Computed values

[LDA] Ca2In2O5 (space group Pmm2): V/N = 15.0 Å^3/atom
[Stillinger-Weber (force field)] W3MoS7Te, two-dimensional (2D) nanosheet, strained +2.4% along both in-plane axes: E(ε) − E(0) = 13.72 meV per atom, mean in-plane 2D stress (positive = tensile) = 2.971 N/m
[GFN1-xTB (tight binding)] gallium nitride: elastic stiffness coefficient c44 = 42.45 GPa, polycrystalline Poisson's ratio ν (Hill average) = 0.269, theoretical Vickers hardness (Hv, empirical model) = 7.985 GPa, vL (polycrystal) = 5.588 km s⁻¹, polycrystalline shear wave velocity = 3.140 km s⁻¹, Debye temperature from elastic constants = 442.8 K; vs experiment: C44 105 GPa (wurtzite), Poisson's ratio 0.23 (biaxial strain, survey of literature data, x-ray lattice strain), Vickers hardness 15.1 GPa, longitudinal speed of sound 7.8 km/s (from the single-crystal elastic constants), transverse speed of sound 4.444 km/s (single crystal, average of measured single-crystal elastic constants), Debye temperature 636 K (wurtzite, 0 K, from elastic constants, derived from measured elastic constants)
[r2SCAN+D3(BJ)-ATM] Ga7P6As (space group No. 8): V/N = 20.4 Å^3/atom
[RPBE] MnBi2Te4, two-dimensional (2D) nanosheet: E_vac − E_CBM = 4.05 eV
[AM05] CrMoO6 (space group No. 11), -1.5% biaxial strain parallel to (001): effective mass of electrons = 1.31 m_0
[PBE0@PBE] HgZn3Se2Te2 (space group Pmm2): calculated energy band gap = 1.91 eV
[GFN1-xTB (tight binding)] zinc-blende BP (space group F-43m): bulk modulus K = 163 GPa; vs experiment: bulk modulus 173 GPa (zinc blende, elastic measurements)
[SCAN] RbPbI2Br (space group Pmmm), at 4 GPa: effective mass of electrons = 0.28 m_0
[SCAN] CuAu-ordered Ga0.5Al0.5N, +1% biaxial strain parallel to (001): V/N = 11.1 Å^3/atom
[MACE-MPA-0 (machine-learned potential)] C15 HfNi2: formation energy from the elements = -0.48 eV/atom
[GGA-PBE] TaNbSb2O10 (space group No. 6): ⟨dNN⟩ (Sb site, 5-fold coordination) = 1.977 Å
[HSE] NiY2O4 (space group No. 139): highest spin magnetic moment among all atomic sites = 1.705 μ_B
[GGA-PBE] GdBiV2O8 (space group I-4m2) (remark: doubtful): effective mass of electrons = 2.56 m_0
[PBE0@PBE] germanium nitride (space group No. 220), external pressure of 2 GPa: calculated direct gap Eg,dir = 4.228 eV
[r²SCAN] Co3Ni3Cd2N2 (space group No. 47), under uniaxial strain of +3% in the [100] direction: calculated energy band gap = 0.00 eV
[r²SCAN] lithium hydrosulfide (space group No. 54): calculated energy band gap = 3.97 eV
[GGA-PBE] Li2BaMgAsPO8 (space group No. 143): V/N = 12.3 Å^3/atom
[SCAN] tetragonal zirconium trialuminide, external pressure of 2.5 GPa: calculated energy band gap = 0.00 eV; vs experiment: ZrAl3 (tetragonal, I4/mmm) at ambient pressure: band gap 0 eV (a metal, no gap)
[HSE] GeBiSbSe4 (space group No. 160) (remark: doubtful: the step to a band edge, which was taken from another method's bands, may not hold here): calculated energy band gap = 0.43 eV
[PET-OMat-S (machine-learned potential)] Zn3Si2GeN6 (space group P31m): V/N = 11.2 Å^3/atom
[GGA-PBEsol] Al2AsP (space group P3m1), +3% biaxial strain in the (10-10) plane (remark: without LO-TO splitting): maximum zone-center phonon frequency (no LO-TO splitting) = 397 cm-1
[rev-vdW-DF2] MnNi2SnS6 (space group Cm), +3% biaxial strain in the (001) plane: unit cell dimension a = 6.384 Å, cell length b = 10.90 Å, c-axis length = 5.768 Å, density = 4.550 g/cm^3, mean nearest-neighbour distance = 2.237 Å, shortest S–neighbor distance in the first coordination shell = 2.082 Å
[GGA-PBE] CoPdCu (space group P-3m1), +0.75% biaxial strain in the (0001) plane: net magnetic moment μ = 0.63 μ_B/atom